Ni1 O3 Pt1 in R$\bar{3}$, Cl atom occupying an O lattice site (Cl$_{\mathrm{O}}$), 1 in 24
functional: r2SCAN0
remark: not the ground state; doubtful
theoretical widest DOS gap near the Fermi level E$_{F}$: 2.844 eV

BeHgZn2S4 in R3m, Cd substituting for Zn (site 2 of 2), 1 in 8
functional: DFT-LDA
theoretical widest DOS gap near the Fermi level E$_{F}$: 0.808 eV
theoretical energy gap between occupied and unoccupied states: 0.808 eV

Cd4 S7 Zn3 in Imm2, Se atom occupying a S lattice site (Se$_{\mathrm{S}}$) (site 1 of 7), 14.3% Se
functional: hybrid DFT (HSE06)
theoretical widest DOS gap near the Fermi level E$_{F}$: 2.123 eV
theoretical energy gap between occupied and unoccupied states: 2.123 eV

ordered MoS$_{0.5}$SeTe$_{0.5}$ in P3m1, I atom occupying a Te lattice site (I$_{\mathrm{Te}}$), 1 in 4
functional: hybrid DFT (HSE06)
theoretical widest DOS gap near the Fermi level E$_{F}$: 1.034 eV
theoretical energy gap between occupied and unoccupied states: 0.000 eV

beta-PtO$_{2}$
functional: GW (G₀W₀@r2SCAN)
remark: doubtful: the step to a band edge, which was taken from another method's bands, may not hold here
theoretical widest DOS gap near the Fermi level E$_{F}$: 1.415 eV
theoretical energy gap between occupied and unoccupied states: 1.415 eV
experiment: PtO2 (P-3m1): band gap = 1.8 eV (nanostructure, quoted from Jin et al.)

Ga6P4AsSb in P3m1
functional: hybrid DFT (HSE06)
theoretical widest DOS gap near the Fermi level E$_{F}$: 0.605 eV
theoretical energy gap between occupied and unoccupied states: 0.605 eV

Br2 Hg5 O4 in Ibam, neutral O-site vacancy (V$_{\mathrm{O}}$), 44-atom cell
functional: hybrid DFT (HSE06)
theoretical widest DOS gap near the Fermi level E$_{F}$: 1.621 eV
theoretical energy gap between occupied and unoccupied states: 1.621 eV

CdZn3S3Te in R3m, neutral Cd-on-Zn antisite, 32-atom cell
functional: evGW0@r2SCAN
theoretical widest DOS gap near the Fermi level E$_{F}$: 1.981 eV
theoretical energy gap between occupied and unoccupied states: 1.981 eV

rhombohedral LaAlO$_{3}$ in R$\bar{3}$c, Ru atom occupying an Al lattice site (Ru$_{\mathrm{Al}}$), 25% Ru
functional: M05
remark: doubtful
theoretical widest DOS gap near the Fermi level E$_{F}$: 2.577 eV
experiment: undoped LaAlO3 (perovskite, R-3c): band gap = 5.6 eV

ordered ZnS$_{0.25}$Se$_{0.25}$Te$_{0.5}$ in R3m, Al atom occupying a Zn lattice site (Al$_{\mathrm{Zn}}$) (next to 3 S and 1 Te), 1 in 16
functional: hybrid DFT (HSE06)
theoretical widest DOS gap near the Fermi level E$_{F}$: 1.027 eV
theoretical energy gap between occupied and unoccupied states: 0.000 eV

CdHgC4N4Se4 in P1
functional: DFT (PBEsol)
remark: doubtful: it relaxed to a cell whose proportions differ from the given one's by over 8%
theoretical widest DOS gap near the Fermi level E$_{F}$: 2.373 eV
theoretical energy gap between occupied and unoccupied states: 2.373 eV

ordered Cd$_{0.25}$Zn$_{0.75}$Se$_{0.25}$Te$_{0.75}$ in R3m, I atom occupying a Te lattice site (I$_{\mathrm{Te}}$) (site 3 of 3), 1 in 12
functional: r2SCAN+rVV10
theoretical widest DOS gap near the Fermi level E$_{F}$: 1.419 eV
theoretical energy gap between occupied and unoccupied states: 0.000 eV